First-principles data

| formula | space group | case | method | remark | result | measured |
|---|---|---|---|---|---|---|
| monoclinic Tl2ZrCl4Br2 | C2/m | - | DFT-PBEsol | - | mean electronic relative permittivity 4.287; long-wavelength refractive index (mean over directions) 2.071 | - |
| orthorhombic ZrSnGe2O8 | Imm2 | - | PET-MAD-S 1.6 (machine-learned potential) | - | lowest optical phonon at the zone centre (negative if imaginary) 71.56 cm⁻¹; mean lattice thermal conductivity at 300 K 8.654 W/(m K); mean lattice thermal conductivity at 300 K with a single isotope of each element 8.786 W/(m K) | - |
| rhombohedral La2PtTe | R-3m | - | PET-OMat-S (machine-learned potential) | without LO-TO splitting | highest zone-center phonon 135 cm-1 | - |
| monoclinic NaInSTe | Cc | - | r2SCAN+SOC | - | volume 31.8 Å³/atom | - |
| trigonal InGa3Te2S2 | P3m1 | shear strain of +1.12% between the [1-100] and [11-20] directions | HSE12s | - | computed smallest direct gap 0.600 eV | - |
| YFe2Ge2 | I4/mmm | - | DFT-PBEsol | - | lattice constant a 3.935 Å; density 7.422 g/cm³; mean distance to the nearest neighbour 2.462 Å; mean distance from Ge to its 5 nearest neighbours 2.363 Å | a = 3.968, c = 10.463 Å (ThCr2Si2-type tetragonal, X-ray powder diffraction refinement) |
| trigonal Zn5S4Te | P3m1 | - | DFT (r2SCAN) | - | lowest optical phonon at the zone centre (negative if imaginary) 23.59 cm⁻¹ | - |
| orthorhombic HfTaWMo | Pmmm | - | hybrid DFT (HSE06) | - | bulk modulus 212 GPa | - |
| tetragonal LiLuOS | P4/nmm | - | DFT-PBEsol | - | formation energy -2.45 eV/atom | - |
| orthorhombic PbCu2O3 | Cmmm | at the lattice parameters of BaCu2O3 | PBEsol+DMFT | - | largest lasting moment of a d shell in the paramagnet 0.786 μB; largest instantaneous moment of a d shell 0.923 μB | - |
| hexagonal zirconium dialuminide (ZrAl2) | P6/mmm | - | DFT (r2SCAN) | - | density of states within about 0.2 eV of the Fermi level 0.359 states/eV per atom | - |
| monoclinic MgZnSn2Se3Te | Cm | - | DFT-PBEsol | - | transverse speed of sound in a polycrystal 1.656 km/s; elastic Debye temperature 183.8 K | - |
| trigonal BaAg2SeTe | P3m1 | - | TASK | - | electron effective mass 0.22 m_e | - |
| rhombohedral BaTa2As2O11 | R-3m | -1.2% biaxial strain parallel to (11-20) | DFT (r2SCAN) | - | lattice constant a 5.418 Å; lattice constant c 28.61 Å; density 5.598 g/cm³; mean distance to the nearest neighbour 1.814 Å; longest distance from O to its first shell of neighbours 1.888 Å; strain normal to the (11-20) plane 0.766 % | - |
| orthorhombic Cs3Au2I | Immm | - | MN12-SX | - | computed smallest direct gap 2.875 eV | - |
| tetragonal ZrIrPtZn | I-4m2 | - | DFT (LDA) | - | density of states within about 0.2 eV of the Fermi level 0.318 states/eV per atom; mean Fermi velocity 7.261 10⁵ m/s | - |
| tetragonal TaAuPtPd | I-4m2 | - | DFT (r2SCAN) | - | density of states within about 0.2 eV of the Fermi level 0.754 states/eV per atom; mean Fermi velocity 2.807 10⁵ m/s; Drude plasma energy (mean over directions) 3.781 eV; Drude plasma energy (in the basal plane) 4.247 eV; Drude plasma energy (along c) 2.609 eV; resistivity times mean free path, ρλ (mean over directions) 13.74 10⁻¹⁶ Ω m² | - |
| tetragonal Sc3CoIn2 | P4/mmm | - | DFT-PBEsol | - | lattice constant a 3.200 Å; lattice constant c 11.31 Å; density 6.074 g/cm³; mean distance to the nearest neighbour 2.882 Å; shortest distance from Co to its first shell of neighbours 2.704 Å; longest distance from Co to its first shell of neighbours 2.704 Å | - |
| hexagonal NbAu3 | P63/mmc | - | rMS-RPBEl | - | density of states within about 0.2 eV of the Fermi level 0.917 states/eV per atom | - |
| monoclinic Cu2ZnGeS3Te | Cm | - | N12 | - | volume 20.1 Å³/atom | - |
| rhombohedral AuPd2Sn2Sb | R-3m | - | DFT-PBEsol | - | volume 21.3 Å³/atom | - |
| scheelite zirconium germanate | - | under 10 GPa | DFT-PBEsol | without LO-TO splitting | highest zone-center phonon 802 cm-1 | ZrGeO4 (I41/a) at ambient pressure: highest zone-centre phonon 802 cm⁻¹ (powder, Raman spectroscopy) |
| orthorhombic SrCuO2 | - | shear strain of +1.2% between the [010] and [001] directions | PET-OMat-S (machine-learned potential) | - | energy relative to the unstrained cell 0.454 meV/atom; shear stress 0.819 GPa | - |
| tetragonal Ba5Bi2OTe | P4/mmm | - | hybrid DFT (HSE06) | - | computed band gap 0.98 eV | - |
| monoclinic iodine monochloride (ICl) | Cm | - | HSE06+D3(BJ) | - | computed band gap 2.98 eV | - |
| rhombohedral Cs4ZnSb2 | R-3m | - | DFT (r2SCAN) | - | formation energy -0.60 eV/atom | - |
| trigonal MgCdMo2N4 | P-3m1 | at the lattice parameters of MgZnMo2N4 | hybrid DFT (HSE06) | - | computed band gap 1.05 eV | - |
| monoclinic MgAg2SnSe3Te | Cm | - | r2SCAN+SOC | - | computed smallest direct gap 0.306 eV | - |
| Ni5Al | Cmmm | - | DFT (LDA) | doubtful: it includes the strain energy of another functional's geometry | formation energy -0.30 eV/atom | - |
| cubic Ta2WMo | Fm-3m | - | PET-OMat-S (machine-learned potential) | - | lowest optical phonon at the zone centre (negative if imaginary) 159.4 cm⁻¹ | - |
| monoclinic Ni3WB4 | Cm | - | RPA@r2SCAN | - | energy of mixing from WB and NiB in the Cmcm structure 79.55 meV/atom | - |
| rhombohedral InGa4P5 | R3m | - | DFT-PBEsol | without LO-TO splitting | highest zone-center phonon 382 cm-1 | - |